Calculated properties

tetragonal ordered Mg0.5Zn0.5O in P4/mmm, tetragonal, under biaxial strain of +3% in the (001) plane by DFT (r2SCAN) -> volume 9.9 Å³ per atom
trigonal Li2BaMgP2O8 in P-3, trigonal by DFT (PBE) -> volume 11.5 Å³ per atom
tetragonal CoAl3 in P4/mmm, tetragonal, under biaxial strain of +0.8% in the (001) plane by r2SCAN+rVV10 -> volume 13.8 Å³ per atom
rhombohedral La2PbZrO6 in R-3, rhombohedral by DFT (PBEsol) -> volume 16.1 Å³ per atom
orthorhombic NbW2Mo2 in Fmm2, orthorhombic, under biaxial strain of -0.75% in the (001) plane by DFT (PBE) -> volume 16.2 Å³ per atom
orthorhombic PtCd4 in Ccce, orthorhombic by PET-OMat-S (machine-learned potential) -> volume 24.8 Å³ per atom
tetragonal SrRu2As2 in I4/mmm, tetragonal by DFT (r2SCAN) -> volume 19.9 Å³ per atom
trigonal ordered Mg0.5Hg0.5Se in P3m1, trigonal, -0.75% strain applied along the [1-100] axis by DFT (PBEsol) -> volume 27.5 Å³ per atom
InNbO4 in Cmmm, -1% biaxial strain in the (001) plane by CHGNet 0.3.0 (machine-learned potential) -> volume 12.7 Å³ per atom [experimental value: unstrained InNbO4 (P2/c): volume 11.96 Å³/atom (diffraction)]
monoclinic Hf5N5O2 in C2/m, monoclinic by DFT (r2SCAN) -> volume 11.5 Å³ per atom
In6AlP5As2 in R3m, -1.5% biaxial strain in the (0001) plane by DFT (PBEsol) -> volume 24.8 Å³ per atom
hexagonal MoReS2Se2 in P-6m2, hexagonal, -1.5% strain applied along the [11-20] axis by optB88-vdW -> volume 19.2 Å³ per atom